Simulation summary

Compound  Space group  Case  Functional  Remark  Result  expt.
SnGe₇Si₄  P3m1  (0001) in-plane biaxial strain of +3%, no out-of-plane cell relaxation  DFT-PBEsol  -  mean distance to the nearest neighbour 2.474 Å; shortest distance from Ge to its first shell of neighbours 2.429 Å; longest distance from Ge to its first shell of neighbours 2.512 Å  -
BaCuSeF  P4/nmm  -  DFT-PBEsol  -  calculated smallest direct gap 1.296 eV  band gap 3.0 eV (P4/nmm, 298 K, bulk, undoped)
WSSe  R3m  -  rev-vdW-DF2  -  volume 19 Å³/atom  -
zincblende InN  -  (001) in-plane biaxial strain of -3%, no out-of-plane cell relaxation  PBE+D3(BJ)  -  lowest optical phonon at the zone centre (negative if imaginary) 489.2 cm⁻¹  -
Mg₂GeZn₂O₅  R3m  cell parameters taken from Mg₂CdZn₂O₅  DFT-PBE  -  mean distance to the nearest neighbour 2.020 Å; mean distance from the Ge site to its 4 nearest neighbours 2.224 Å  -
Cs₃Cu₈Se₆  C2/m  (001) biaxial strain, ε = +1%  rSCAN  doubtful  density of states within about 0.4 eV of the Fermi level 0.237 states/eV per atom  -
ordered W₀.₅Mo₀.₅O₃  Pmm2  -  DFT-PBE  -  volume 14 Å³/atom  -
Sn₂SiC  R3m  -  rev-vdW-DF2  -  volume 20 Å³/atom  -
ordered SnS₀.₆Se₁.₄  P3m1  (0001) biaxial strain, ε = -3%  DFT (LDA)  -  energy relative to the unstrained cell 18.77 meV/atom; mean in-plane stress, positive in tension -4.459 GPa  -
Ca₃CuVO₆  C2/c  -  PBE+U  -  energy of formation -2.7 eV/atom  -
ordered In₀.₇₅Al₀.₂₅N  Pm  (001) biaxial strain, ε = -1.5%  PBEsol+D3(BJ)  -  calculated smallest direct gap 0.480 eV  -
rhombohedral Ca₃SiO₅  R3m  -  SevenNet-l3i5 (machine-learned potential)  -  volume 14 Å³/atom  volume 13.10 Å³/atom (diffraction)